Simulation summary

With PBE+D3(BJ), we obtain for ZnSnF6 in Pm (+2% biaxial strain in the (100) plane) a volume of 13.7 Å^3/atom. In the lab, unstrained ZnSnF6 (R-3) shows a volume of 13.55 Å³/atom (diffraction).

With DFT-PBEsol, we obtain for La3MnAl2O9 in P4/mmm a net magnetization of 0.25 μB/atom.

With DFT (LDA), we obtain for Bi3N5 in No. 44 a calculated density of 9.972 g cm⁻³, an average nearest-neighbor distance of 2.189 Å, a lattice constant a of 3.461 Å, a lattice constant b of 12.70 Å, a c of 5.283 Å and an avg. 1NN shell distance (Bi site) of 2.210 Å.

Calculations on Hf2VCN2 in No. 44 ((010) plane strained biaxially by -1.5%) with DFT-PBEsol (remark: not the ground state; doubtful) yield an average DOS within approximately ±0.2 eV of the Fermi level of 0.477 states/eV per atom, an energy relative to the unstrained structure of 10.15 meV per atom and a mean biaxial stress (tension positive) of -10.12 GPa.

With PET-MAD-S 1.6 (machine-learned potential), we obtain for Rb2FCl in No. 123 (remark: without LO-TO splitting) a highest phonon wavenumber at q = 0 (without LO–TO splitting) of 183 cm^-1.

With rigid-ion Morse (force field), we obtain for cubic strontium titanate in No. 221 ((001) plane strained biaxially by +2%) an energy relative to the unstrained structure of 7.257 meV per atom and a mean biaxial stress (tension positive) of 4.664 GPa.

Calculations on PtIrGeSi in No. 99 with PET-OMat-S (machine-learned potential) yield a volume of 15.2 Å^3/atom.

Calculations on aluminum nitride in No. 216 with optB88-vdW yield a volume of 10.8 Å^3/atom. In the lab, AlN (P63mc) shows a volume of 10.43 Å³/atom (diffraction).

With DFT-PBE, we obtain for TiSiC2 in No. 156 ((0001) plane strained biaxially by +2%) a calculated VBM–CBM gap of 1.14 eV.

With DFT-HSE06, we obtain for Sn4ZnS5 in No. 139 (3 GPa) a calculated min. direct gap of 1.060 eV.

With rev-vdW-DF2, we obtain for PbSnO2 in No. 99 (uniaxial strain ∥ [110]: +1.5%, transverse dimensions constant) a conduction-band effective mass of 0.29 m_0.

With DFT-PBE, we obtain for layered LiCoO2 in R-3m (remark: doubtful) a static k value of 17.3.

Calculations on lanthanum chromite in No. 221 with AM05 (remark: not the ground state) yield a highest spin magnetic moment among all atomic sites of 2.630 μ_B. In the lab, LaCrO3 (perovskite, Pnma) shows an ordered moment of 2.8 μB (for Cr).

With MACE-MPA-0 (machine-learned potential), we obtain for InGaPAs in P3m1 (-2.4% biaxial strain in the (0001) plane) a lowest optical phonon frequency at Γ (imaginary shown as negative) of 58.17 cm^-1.

Calculations on anatase titanium dioxide in No. 141 with DFT-PBE yield a volume of 11.7 Å^3/atom. Experimentally, it has a volume of 12.01 Å³/atom (diffraction).

Calculations on LuPtGa2 in No. 123 with PET-OMat-S (machine-learned potential) (remark: without LO-TO splitting) yield a highest phonon wavenumber at q = 0 (without LO–TO splitting) of 186 cm^-1.

With DFT (LDA), we obtain for a free-standing 2D crystal of germanium selenide (+4.8% uniaxial strain along the shortest lattice vector) (remark: doubtful: the k-points may have missed a band edge, or a crossing of bands) an E_vac − E_CBM of 3.99 eV.

Calculations on a sheet of Bi3SbSe2Te4 (-0.75% biaxial strain in its plane) with PET-OMat-S (machine-learned potential) yield an energy relative to the unstrained structure of 0.715 meV per atom and a mean in-plane 2D stress (positive = tensile) of -0.476 N/m.

With MACE-MPA-0 (machine-learned potential), we obtain for KBiO3 in Pm-3m (on the lattice of KNbO3) a lowest optical phonon frequency at Γ (imaginary shown as negative) of 79.17 cm^-1.

With HSE06@PBE, we obtain for a free-standing 2D crystal of ordered MoS0.5Se1.5 (+3% uniaxial strain along the shortest lattice vector) a calculated min. direct gap of 2.013 eV.

Calculations on KNiTiO4 in Pnma with PBE+U yield a highest spin magnetic moment among all atomic sites of 1.270 μ_B.

With SevenNet-l3i5 (machine-learned potential), we obtain for VFe2Sn in No. 139 ((100) plane strained biaxially by +1%) (remark: doubtful) an energy relative to the unstrained structure of 0.873 meV per atom and a mean biaxial stress (tension positive) of 1.056 GPa.

With PET-OMat-S (machine-learned potential), we obtain for VNb2MoSi8 in No. 123 a GH of 120.1 GPa, a Hill Young's modulus EH of 291.7 GPa, an elastic stiffness coefficient c11 of 252.3 GPa, an elastic stiffness coefficient c12 of 147.0 GPa, an elastic stiffness coefficient c13 of 96.37 GPa and an elastic stiffness coefficient c33 of 349.1 GPa.

Calculations on Li4AuCuSb2 in No. 160 (ε_biax = +3% in the (0001) plane, all other strains zero) with DFT-PBEsol yield a lowest optical phonon frequency at Γ (imaginary shown as negative) of 34.42 cm^-1.

With MACE-MPA-0 (machine-learned potential), we obtain for V2Mo2Ge3Si5 in Amm2 a volume of 13.8 Å^3/atom.

With PBE+D3(BJ), we obtain for ordered NbS0.5Se1.5 in No. 187 ((0001) plane strained biaxially by +1.5%) an energy relative to the unstrained structure of 5.711 meV per atom and a mean biaxial stress (tension positive) of 2.833 GPa.

With DFT-PBE, we obtain for K3PS2Se2 in Fmm2 a harmonic average of the effective mass of holes over crystal directions of 1.304 m_0, a GH of 7.35 GPa and a Hill Young's modulus EH of 19.06 GPa.

Calculations on In3AlSb2As2 in No. 5 with DFT-r2SCAN yield a conduction-band effective mass of 0.04 m_0.

Calculations on W2MoO9 in No. 65 ((001) plane strained biaxially by -2.25%) with DFT-PBEsol yield a calculated min. direct gap of 1.113 eV.

With PBE0@PBE, we obtain for hafnium(IV) nitride in No. 227 a calculated VBM–CBM gap of 2.63 eV. As measured, Hf3N4 (cubic (c-Hf3N4), I-43d) has a band gap of 1.8 eV.

With DFT-PBE, we obtain for Pt3Pd5Si8 in No. 8 a volume of 15.2 Å^3/atom.

Calculations on gamma-molybdenum monocarbide in No. 187 (in the MoN lattice) with DFT-PBEsol yield an average DOS within approximately ±0.2 eV of the Fermi level of 0.206 states/eV per atom and an average Fermi velocity of 5.636 10⁵ m/s.